Calculated properties

monoclinic ordered Cd0.8Hg0.2Te (Cm) by PBEsol => calculated E_gap 0.3 eV; vs observed: Cd0.8Hg0.2Te (alloy, F-43m): band gap 1.05 eV (300 K, optical transmission)
LiNbO3-type MgO3Si, -2.4% uniaxial strain along [1-100] by LDA (VWN) => calculated E_gap 5.6 eV; vs observed: unstrained MgO3Si (enstatite, Pbca): band gap 8.8 eV (300 K, normal-incidence specular reflectance)
rhombohedral Ga4N5Y (R-3m) by PBEsol => calculated E_gap 0.5 eV
tetragonal Al2CrFeGe2 (P-4m2), +1% biaxial strain in the (100) plane by PBE => calculated E_gap 0.0 eV
trigonal ordered In0.5Ga0.5P (P3m1) by PW91 => calculated E_gap 0.6 eV; vs observed: In0.5Ga0.5P (phase not stated): band gap 1.86 eV (lattice-matched to GaAs; varies with ordering)
monoclinic ordered Sn0.25Ge1.75C (Cm) by revPBE => calculated E_gap 0.0 eV
tetragonal CdCeCuO4 (I4mm), +1.5% uniaxial strain along [110], other dimensions held by PBEsol => calculated E_gap 0.0 eV
SiO2 (P6222), at 4 GPa by PBE0@PBE => calculated E_gap 8.4 eV; vs observed: SiO2 (phase not stated) at ambient pressure: band gap 9.0 eV (indirect)
hexagonal FeTe by MS2 => calculated E_gap 0.0 eV
Pb2SnTiO6 (P4mm) by PBEsol => calculated E_gap 2.2 eV
Sb2Se2Te, ultrathin sheet, +2.25% biaxial strain in its plane by HSE06+D3(BJ) => calculated E_gap 0.9 eV
orthorhombic NaO3Ta (Pnma), at 4 GPa by HSE06@PBE => calculated E_gap 4.7 eV; vs observed: NaO3Ta (Pnma) at ambient pressure: band gap 3.91 eV